DFT results

trigonal Ba2 O9 Sr1 Zr3 (P-3m1), Cs on the Ba site (Cs_Ba), 1 in 4 by PBE → calculated widest gap near the Fermi level 3.248 eV, calculated gap between filled and empty levels 0.000 eV
SD-Li2PNO2, Si on the P site (Si_P), 1 in 6 by PBE → calculated widest gap near the Fermi level 5.584 eV, calculated gap between filled and empty levels 0.044 eV
wurtzite AlAs (P63mc), neutral Al vacancy, 36-atom cell by HSE06 → calculated widest gap near the Fermi level 1.442 eV, calculated gap between filled and empty levels 0.430 eV, net spin moment of the cell 3 μB, largest spin moment on one atom 0.297 μB; vs experimental value: undoped AlAs (F-43m): band gap 2.16 eV
Ga3Al2As5 (R3m), Se substituting for As (site 1 of 5), 1 in 20 by revPBE+D3(BJ) → calculated widest gap near the Fermi level 0.675 eV, calculated gap between filled and empty levels 0.000 eV; vs experimental value: Al0.40Ga0.60As (alloy, F-43m): band gap 1.92 eV (film, 296 K, band-edge photoluminescence peak energy, composition by AES)
monoclinic Li1 Na2 O6 Rh3 (C2/m), neutral vacant Na site (Va_Na), 36-atom cell by r2SCAN → calculated widest gap near the Fermi level 1.622 eV, calculated gap between filled and empty levels 0.000 eV
tetragonal Ag2 Ba1 O2 (I4_1/amd), neutral vacant Ba site (Va_Ba), 30-atom cell by PBEsol0 → calculated widest gap near the Fermi level 2.691 eV, calculated gap between filled and empty levels 0.868 eV
loellingite FeAs2 by AM05+U → calculated widest gap near the Fermi level 0.624 eV, calculated gap between filled and empty levels 0.624 eV; vs experimental value: band gap 0.2 eV (marcasite, single crystal, electrical resistivity)
ZnF2 (Pbcn), neutral Zn vacancy, 24-atom cell by LDA → calculated widest gap near the Fermi level 3.953 eV, calculated gap between filled and empty levels 0.000 eV; vs experimental value: undoped ZnF2 (P42/mnm): band gap 7.0 eV
SiGeO4 (Cmmm), neutral Ge vacancy, 24-atom cell by PBEsol+D3 (remark: doubtful: the moment doesn't fit the electron count, so bands are partly filled on this k-mesh) → calculated widest gap near the Fermi level 2.617 eV, calculated gap between filled and empty levels 0.000 eV
monoclinic ordered Mg0.2Cd0.8Se (Cm), neutral Mg-on-Cd antisite (Mg_Cd) (site 3 of 4), 30-atom cell by r2SCAN → calculated widest gap near the Fermi level 1.338 eV, calculated gap between filled and empty levels 1.338 eV
tetragonal In2 Mg1 S4 (I4_1/amd) by HSE06 → calculated widest gap near the Fermi level 2.775 eV, calculated gap between filled and empty levels 2.775 eV
Mg2SSe (C2/m), P substituting for S, under -2.4% of biaxial strain in the (11-20) plane ({110} on the underlying cubic axes), 1 in 9 by HSEsol → calculated widest gap near the Fermi level 1.709 eV, calculated gap between filled and empty levels 0.706 eV, net spin moment of the cell 1 μB, largest spin moment on one atom 0.353 μB
rhombohedral ordered PbTe0.5S0.5 (R-3m), Se on the S site (Se_S), under -1.5% of biaxial strain in the (0001) plane ({111} on the underlying cubic axes), 25% Se by HSE06@PBE → calculated widest gap near the Fermi level 0.631 eV, calculated gap between filled and empty levels 0.631 eV
orthorhombic ordered Ga0.5Al0.5N (C222), neutral vacant Al site (Va_Al), under -1.5% of biaxial strain in the (110) plane ({100} on the underlying cubic axes), 32-atom cell by PBE → calculated widest gap near the Fermi level 2.157 eV, calculated gap between filled and empty levels 0.475 eV
monoclinic Mo1 S1 Se1 (Cm) by PBE+D3(BJ) → calculated widest gap near the Fermi level 0.736 eV, calculated gap between filled and empty levels 0.736 eV; vs experimental value: Mo1 S1 Se1 (P3m1): optical gap 1.68 eV (film, 1 layer, photoluminescence)
Ge5STe4 (Cm), neutral Ge vacancy (site 2 of 5), 30-atom cell by WC → calculated widest gap near the Fermi level 0.685 eV, calculated gap between filled and empty levels 0.000 eV